Compound & Symmetry & System & Theory & Remark & Result & expt. \\
\hline
Mg$_2$AsN$_3$ & Cmc2$_1$, No. 36 & - & DFT-HSE06 & - & volume per atom 11.9 Å3/atom & - \\
NbLi$_7$O$_4$F$_4$ & Fmm2, No. 42 & - & DFT-r2SCAN & - & total magnetic moment per atom 0.00 μB per atom & - \\
LiAg2Ga & Fm-3m & - & r2SCAN, from the Fermi surface & - & mean intraband plasma frequency 8.56 eV & - \\
Tl2FeGaSe4 & P-4m2 & - & r2SCAN+rVV10 & - & total magnetic moment per atom 0.00 μB per atom & - \\
calcium magnesium tungstate (Ca$_2$MgWO$_6$) & P2$_1$/c, No. 14 & - & DFT-r2SCAN & - & clamped-ion dielectric permittivity ε(∞) 4.08; min. optical phonon freq. (Γ point) 92 cm-1; frequency of the highest optical mode at the Γ point (LO–TO splitting included) 832 cm-1; mean polar phonon frequency 237 cm-1 & - \\
WSeBr4 & I4 & - & r2SCAN+D4 & - & potential well depth ΔE of the polar state 152.5 meV/atom; barrier height ΔE for switching the polarization from +P to −P 152.5 meV/atom & - \\
iodine monochloride (ICl) & P2$_1$/c, No. 14 & - & r2SCAN+D4 & - & density 3.86 g/cm^3; decomposition energy (negative if stable) -15 meV/atom & density 3.66 g/cm³ (β, 273 K) \\
ScSF & C2/m & - & r2SCAN+D4 & - & total magnetic moment per atom 0.00 μB per atom & - \\
cubic yttrium oxyfluoride & F$\bar{4}$3m, No. 216 & - & DFT-r2SCAN & - & volume per atom 13.0 Å3/atom & YOF (R-3m): volume 13.10 Å³/atom (diffraction) \\
RhTmO$_3$ & Pnma, No. 62 & temperature: 300 & Boltzmann equation in r2SCAN & - & average κ$_L$ (r2SCAN, 300 K) 2.33 W m-1 K-1; lattice thermal conductivity along the least conductive direction at 300 K (BTE, r2SCAN) 1.80 W m-1 K-1; ratio of κ$_L$ in the most conductive direction to that in the least conductive at 300 K (Boltzmann transport, r²SCAN) 1.45; mean relative phonon linewidth at 300 K (r2SCAN) 6.2 %; proportion of κ$_L$ due to wave-like phonon tunnelling at 300 K (Boltzmann equation, r2SCAN) 22 % & - \\
MoAgCs$_2$Cl$_6$ & Fm$\bar{3}$m, No. 225 & - & DFT-HSE06 & - & formation energy -1.48 eV atom⁻¹ & - \\
GaBiTl$_2$Te$_4$ & I$\bar{4}$2m, No. 121 & - & DFT-HSE06 & - & calculated min. direct gap 1.15 eV & - \\
Yb2InPb2 & Cmmm & - & PBEsol, quasi-harmonic to first order & - & PBEsol coefficient of linear thermal expansion (CLTE) at 300 K, averaged over the three axes 21.8 ppm/K; PBEsol Grüneisen parameter γ at 300 K 1.88; isochoric thermal pressure coefficient at 300 K calculated with the PBEsol functional 2.96 MPa/K & - \\
PbKF$_3$ & R3c, No. 161 & - & DFT-HSE06 & - & calculated min. direct gap 5.73 eV & - \\
Li$_3$PO$_2$S$_2$ & P2$_1$/c, No. 14 & gap: G0W0 & the Bethe-Salpeter equation (on r2SCAN's bands, from G0W0's gap) & - & calculated energy of the lowest optically active exciton (with E$_g$ from G0W0) 5.21 eV & - \\
BiY$_2$CaPo$_2$ & P$\bar{3}$m1, No. 164 & - & r2SCAN+rVV10 & - & formation energy -1.34 eV atom⁻¹ & - \\
aluminum arsenate (AlAsO$_4$) & Cmmm, No. 65 & compare: structure & DFT-PBE & - & volume per atom (PBE) 9.32 Å3/atom; PBE formation energy -1.908 eV atom⁻¹ & AlAsO4 (P3121): volume 13.61 Å³/atom (173 K, diffraction), formation enthalpy -1431.1 kJ/mol (298.15 K) \\
cadmium metaarsenate (CdAs$_2$O$_6$) & P$\bar{3}$1m, No. 162 & temperature: 300 & Boltzmann equation in PET-MAD, on a structure that the potential relaxed and DFT didn't & - & mean lattice thermal conductivity κ$_L$ at 300 K (BTE, machine learning potential) 12.27 W m-1 K-1; κ$_{ph}$ at 300 K along the most thermally conductive direction, from the BTE using a machine learning potential (MLP) 14.76 W m-1 K-1; lattice contribution to the thermal conductivity at 300 K, minimized over direction (Boltzmann equation, ML interatomic potential) 7.31 W m-1 K-1; lattice thermal conductivity anisotropy ratio κ$_{max}$/κ$_{min}$ at 300 K (BTE, machine-learned potential) 2.02; MLIP-BTE average κ$_{lat}$ at 300 K with no isotope scattering 12.46 W m-1 K-1; average phonon linewidth as a percentage of frequency at 300 K from a BTE calculation with a machine learning potential (MLP) 0.9 % & - \\
CaLa3Si8 & P-4m2 & - & r2SCAN+rVV10 & - & density 4.40 g/cm^3; decomposition energy (negative if stable) 2 meV/atom; cohesive energy E$_c$ 5.11 eV atom⁻¹; D(E$_F$) 0.37 per eV per atom & - \\
SrGeB$_2$O$_6$ & P1, No. 1 & - & DFT-HSE06 & - & calculated min. direct gap 6.58 eV & - \\
BeOs$_2$ & I4/mmm, No. 139 & - & DFT-r2SCAN & - & density 18.09 g/cm^3; cohesive energy E$_c$ 6.80 eV atom⁻¹; D(E$_F$) 0.571 per eV per atom & - \\
BiIBr$_2$ & Pnma, No. 62 & - & r2SCAN+D3 & - & density 5.39 g/cm^3 & - \\
Cs$_2$H$_2$S & I4/m, No. 87 & - & r2SCAN+rVV10 & - & volume per atom 26.0 Å3/atom & - \\
low-temperature Ir$_2$LaSi$_2$ & - & - & DFT-PBEsol & - & density 11.16 g/cm^3; D(E$_F$) 0.42 per eV per atom & - \\
LaYRu4 & F-43m & - & DFT-r2SCAN & the magnetic order is undecided & highest magnetic moment on any atom 0.17 μB; saturation magnetization 0.06 T; magnitude of the spin polarization at the Fermi level 42 %; ferromagnetic stabilization energy relative to the lowest competing magnetic order 2 meV per magnetic atom & - \\
InPbLiSe$_3$ & Cmcm, No. 63 & - & DFT-HSE06 & - & calculated min. direct gap 2.01 eV & - \\
GaAlSiO4 & P63 & - & r2SCAN+rVV10 & - & total magnetic moment per atom 0.00 μB per atom & - \\
iridium trifluoride (IrF$_3$) & R$\bar{3}$c, No. 167 & - & Boltzmann equation in PBEsol & - & isotropic average of κ$_{ph}$ at T = 300 K from the Peierls-Boltzmann equation at the PBEsol level 25.89 W m-1 K-1 & - \\
SrCu4Se4 & R-3m & - & DFT-r2SCAN & - & volume per atom 22.1 Å3/atom & - \\
B2 ZnSc & - & - & phonons alone in r2SCAN, at 300 K & - & electronic mean free path ℓ at T = 300 K calculated with r²SCAN 5.5 nm & - \\
Hg$_2$Sr$_3$ & P4/mbm, No. 127 & - & r2SCAN+rVV10 & - & formation energy -0.48 eV atom⁻¹ & - \\
NaMgHfH5 & P3m1 & - & DFT-r2SCAN & - & density 4.54 g/cm^3; cohesive energy E$_c$ 2.91 eV atom⁻¹; D(E$_F$) 0.09 per eV per atom & - \\